Calculated properties

When CaInVF6 (P312) (-2.25% uniaxial strain along [0001], other dimensions held) is calculated with DFT-HSE06 (remark: without LO-TO splitting), the highest-frequency Γ mode without LO–TO splitting is 507 1/cm. We ran HSE06+D3(BJ) on Pd5SnSe2 (I4/mmm, #139) (remark: without LO-TO splitting) and found that its highest-frequency Γ mode without LO–TO splitting is 241 1/cm. We ran SG4 on BaBi (P-6m2, #187) (remark: without LO-TO splitting) and found that its highest-frequency Γ mode without LO–TO splitting is 100 1/cm. We ran DFT-PBEsol on RbLiZnSe2 (I-4m2) (remark: without LO-TO splitting) and found that its highest-frequency Γ mode without LO–TO splitting is 376 1/cm. When ScNi4Al (Cmmm, #65) is calculated with DFT-r2SCAN (remark: without LO-TO splitting), the highest-frequency Γ mode without LO–TO splitting is 452 1/cm. When Rb2KTlI4 (P2/m, #10) (uniaxial [100] strain of +2.4%) is calculated with DFT-PBEsol (remark: without LO-TO splitting), the highest-frequency Γ mode without LO–TO splitting is 108 1/cm. When SnSi4Ge2C (Pm, #6) ((001) biaxial strain, ε∥ = +2%, ε⊥ = 0) is calculated with DFT-r2SCAN (remark: without LO-TO splitting), the highest-frequency Γ mode without LO–TO splitting is 726 1/cm. We ran DFT-r2SCAN on NaIBr2 (P63/mmc, #194) (remark: without LO-TO splitting) and found that its highest-frequency Γ mode without LO–TO splitting is 208 1/cm. Measurements on BiVO4 (I41/amd) find a highest zone-centre phonon of 858 cm⁻¹ (Raman). When tetragonal zircon BiVO4 (I41/amd) is calculated with HISS (remark: without LO-TO splitting), the highest-frequency Γ mode without LO–TO splitting is 937 1/cm. When MgAg2GeSe4 (I-42m, #121) is calculated with DFT-PBEsol (remark: without LO-TO splitting), the highest-frequency Γ mode without LO–TO splitting is 278 1/cm. When Mg2CdHgSe4 (Pm, #6) (biaxially strained by +1.5% in the (100) plane) is calculated with DFT-r2SCAN (remark: without LO-TO splitting), the highest-frequency Γ mode without LO–TO splitting is 288 1/cm. When Ga3AlPAs3 (R3m, #160) (biaxially strained by +1.2% in the (11-20) plane) is calculated with PET-OMAD-S (machine-learned potential) (remark: without LO-TO splitting), the highest-frequency Γ mode without LO–TO splitting is 361 1/cm. We ran PET-MAD-S 1.6+D3(BJ) (machine-learned potential) on RaAl2Br6 (R3, #146) (remark: without LO-TO splitting) and found that its highest-frequency Γ mode without LO–TO splitting is 444 1/cm. We ran HSE12s on Ti6Al3CN2 (C2/m) (remark: without LO-TO splitting) and found that its highest-frequency Γ mode without LO–TO splitting is 716 1/cm. We ran EAM (force field) on Ta2AgAl (I4/mmm, #139) (remark: doubtful: it relaxed to a cell whose proportions differ from the given one's by over 8%; without LO-TO splitting) and found that its highest-frequency Γ mode without LO–TO splitting is 274 1/cm. We ran PET-OMat-S (machine-learned potential) on Cu2CoSiSe2Te2 (C2, #5) (remark: not the ground state; without LO-TO splitting) and found that its highest-frequency Γ mode without LO–TO splitting is 341 1/cm. When rubidium selenide (Fdd2, #43) is calculated with DFT-r2SCAN (remark: without LO-TO splitting), the highest-frequency Γ mode without LO–TO splitting is 115 1/cm. We ran DFT-r2SCAN on BaLa2SnO6 (R3, #146) (uniaxial [0001] strain of +3%) (remark: without LO-TO splitting) and found that its highest-frequency Γ mode without LO–TO splitting is 564 1/cm. When Nb2Pt (I4/mcm, #140) (biaxially strained by +1.6% in the (001) plane) is calculated with PET-MAD-S 1.6 (machine-learned potential) (remark: without LO-TO splitting), the highest-frequency Γ mode without LO–TO splitting is 265 1/cm. We ran DFT-PBEsol on BaCdF4 (Cmc21) (on the lattice of BaMgF4) (remark: without LO-TO splitting) and found that its highest-frequency Γ mode without LO–TO splitting is 493 1/cm. When L12 Ni3Co (Pm-3m, #221) (biaxially strained by +2.4% in the (001) plane) is calculated with MEAM (force field) (remark: without LO-TO splitting), the highest-frequency Γ mode without LO–TO splitting is 313 1/cm. When InCu2Sn4 (R-3m, #166) (same cell size and shape as AgCu2Sn4) is calculated with DFT-r2SCAN (remark: without LO-TO splitting), the highest-frequency Γ mode without LO–TO splitting is 175 1/cm. When Bi2OS2 (P4/nmm, #129) (biaxially strained by -1.5% in the (110) plane) is calculated with r²SCAN+D3(BJ) (remark: without LO-TO splitting), the highest-frequency Γ mode without LO–TO splitting is 492 1/cm. We ran DFT-PBEsol on GaAl4N2P3 (I-4m2, #119) (remark: without LO-TO splitting) and found that its highest-frequency Γ mode without LO–TO splitting is 581 1/cm.